DFT results

Formula  Symmetry  Case  Method  Calculated band gap [eV]  measured
TaNbN2  P-6m2  +3.6% shear strain between [1-100] and [0001]  vdW-DF-cx  0.00  -
Ag10YK  P6/mmm, No. 191  +1.6% axial strain along [1-100] at fixed cross-section  vdW-DF  0.00  -
Ni3Co4NbSi4  Pm, No. 6  -  DFT-PBEsol  0.00  -
TiS2  P-3m1  +1.2% uniaxial strain along [1-100]  DFT (LDA)  0.00  TiS2 (P-3m1): band gap 0.3 eV (give or take 0.1, an indirect gap, at an unstated temperature, by angle-resolved photoemission, on a nearly stoichiometric sample)
zinc-blende BP  F-43m  +3% biaxial strain in the (001) plane  B3LYP  2.08  unstrained BP (F-43m): band gap 2.1 eV
K3B2Nb3O12  P31m, No. 157  +0.8% (0001) biaxial strain  PBE0@PBE  4.87  -
ReTaSe3Te  P3m1, No. 156  at 6 gigapascals  DFT (LDA)  0.00  -
Ti2ZrHfO8  Cm, No. 8  uniaxial strain ε = -3% along [010]  DFT-PBEsol  3.41  -
GaBN2  P-4m2, No. 115  -  hybrid DFT (HSE06)  4.40  -
PtNiCu4Ga4  P4mm  -  DFT (r2SCAN)  0.00  -
Sn2NiCu5  Pmm2, No. 25  uniaxial strain ε = +2.4% along [001]  LAK  0.00  -
AlMo6Si  Pm-3, No. 200  -  DFT (LDA)  0.00  -
AlIn2YN4  I4/mmm, No. 139  -  hybrid DFT (HSE06)  1.03  -
Ga2CS  R3m, No. 160  uniaxial strain ε = -2% along [0001]  DFT-PBE  0.95  -
alpha-trisilicon tetranitride  P31c, No. 159  -1.6% (10-10) biaxial strain  HSE06@PBE  5.93  unstrained Si3N4 (P31c): optical gap 5.6 eV (powder, diffuse reflectance edge)
sanmartinite (zinc tungsten oxide)  -  -  HSE06@PBE  4.76  -